MoS₂, neutral sulfur vacancy in a sheet, 36-atom supercell by HSE06 hybrid DFT -> electron affinity 4.6 eV
Bi₅Si₃ (Pm3̄m) by GGA-PBE (remark: doubtful: it includes the strain energy of another functional's geometry) -> energy of mixing from Si and Bi in the Pm-3m structure 268.5 meV/atom
Fe, (001) slab, approximately 13 Å thick, with Ta on the outermost Fe sites by GGA-PBE -> net moment 1.7 μB per atom
GaAl₂Sb₂As (Imm2), (100) surface, film thickness 8.6 Å by HSE06@PBE -> electron affinity 3.7 eV
HfTiN₂ (P4/mmm) by r2SCAN meta-GGA -> density of states within about 0.4 eV of the Fermi level 0.402 states/eV per atom
NbVN₂ (P6̄m2) by GGA-PBEsol -> lattice constant a 2.865 Å, lattice constant c 5.304 Å, density 7.567 g/cm³, mean distance to the nearest neighbour 2.097 Å, shortest distance between two atoms 2.074 Å
Ni₂AlAs (Pmn2₁), (100) surface, film thickness 5.3 Å by PET-OMat-S (machine-learned potential) -> surface energy 1.4 J/m²
TaW (Cmmm), (010) surface, film thickness 18.5 Å by GGA-PBEsol -> work function 4.9 eV
PdCrSb2 (P-3m1), (10-10) surface, 14.1 Å film by GGA-PBEsol -> surface energy 0.9 J/m²
Y2Sc2InN5 (C2/m), neutral N vacancy (next to 2 Sc and 4 Y), 30-atom cell, from the pure elements by DFT-LDA (remark: doubtful: it includes the strain energy of another functional's geometry) -> defect formation energy 4.3 eV
Pd₂GeSi (P4mm) by r2SCAN+rVV10 -> density of states within about 0.4 eV of the Fermi level 0.231 states/eV per atom
Hf2TiVO8 (P2/m), neutral V-on-Hf antisite, 24-atom cell by GGA-PBEsol -> density of states within about 0.4 eV of the Fermi level 0.295 states/eV per atom, spin polarisation near the Fermi level 96.63 %, net spin moment of the cell 3 μB, largest spin moment on one atom 0.825 μB
Al₅GaPAs₂Sb₃ (Pm) by GGA-PBE -> hole mass (harmonic mean over directions) 0.305 m_e, energy of mixing from Ga6PAs2Sb3 and Al6PAs2Sb3 in the Pm structure 10.40 meV/atom
ThSiO₄, (110) slab, approximately 13 Å thick, with Se on the outermost O sites by DFT-LDA -> theoretical smallest direct gap 1.497 eV
TaNb₄VN₆ (P6̄) by GGA-PBEsol -> volume 11 Å³ per atom
Sn2CGe (P-4m2), neutral C-on-Ge antisite, 32-atom cell, from the pure elements by GGA-PBE -> defect formation energy 1.4 eV
PbSi2 (P3m1) by PET-OMat-S (machine-learned potential) -> volume 27 Å³ per atom
InAlN₂ (P3m1), carbon substituting for nitrogen (site 5 of 6), doped with 16.7% carbon by HSE06 hybrid DFT (remark: doubtful) -> net spin moment of the cell 0.120 μB, largest spin moment on one atom 0.065 μB
GeSi2 (Cm), Ga substituting for Si (site 8 of 8), 1 in 16 by SevenNet-0 (machine-learned potential) -> substitution energy 0.1 eV
ScNi₂Si₂ (I4/mmm) by GGA-PBE -> volume 14 Å³ per atom
Ge₃Si₇ (C2), tin substituting for germanium (site 1 of 2), 1-in-9 replacement by GGA-PBE -> lattice constant a 12.46 Å, lattice constant b 5.573 Å, lattice constant c 8.811 Å, mean distance from the doped site to its 4 nearest neighbours 2.569 Å, change in volume per atom 1.628 %
InAlO₃ (C2/m), (100) surface, film thickness 18.9 Å by GGA-PBEsol -> surface energy 0.5 J/m²
Si₂TeS₃ (C2) by SevenNet-l3i5 (machine-learned potential) -> volume 26 Å³ per atom
2H-TaS₂ (P6₃/mmc), 2D form, layer count 1 by rVV10 -> density of states within about 0.2 eV of the Fermi level 0.827 states/eV per atom
NaSnP (P63mc), neutral Sn vacancy, 24-atom cell by GGA-PBEsol -> theoretical widest gap near the Fermi level 0.414 eV, theoretical gap between filled and empty levels 0.000 eV [measured: undoped NaSnP (P63mc): optical gap = 0.95 eV (from a Tauc plot for an indirect gap, at an unstated temperature, by diffuse reflectance)]
In₈Te₂Se₅S (Pm) by PBE+D3(BJ) (remark: doubtful: the gap is so narrow that the bands may be inverted) -> hole mass (harmonic mean over directions) 0.093 m_e
ScY₂AlO₆ (P6̄m2) by r2SCAN meta-GGA -> volume 13 Å³ per atom
B27 TiSi, (010) surface, film thickness 7.3 Å by r2SCAN meta-GGA -> surface energy 2.0 J/m²
AlB2-type ZrB₂, (112̄0) surface, film thickness 9.4 Å by GGA-PBE (remark: doubtful: the k-mesh, or the interpolation on it, may be too coarse) -> density of states within about 0.2 eV of the Fermi level 0.437 states/eV per atom
Al₂NP (R3̄m), carbon substituting for nitrogen, 1-in-7 replacement by GGA-PBEsol -> lattice constant a 3.130 Å, lattice constant c 16.68 Å, mean distance from the doped site to its 6 nearest neighbours 2.111 Å, change in volume per atom -0.050 %
Mg₅ZnO₆ (C2/m) by SevenNet-0+D3(BJ) (machine-learned potential) -> volume 9 Å³ per atom
zinc-blende SiGe by PET-OMat-S (machine-learned potential) -> highest zone-centre vibration of the computed cell 398.8 cm⁻¹, energy of mixing from Si and Ge in the Fd-3m structure 25.55 meV/atom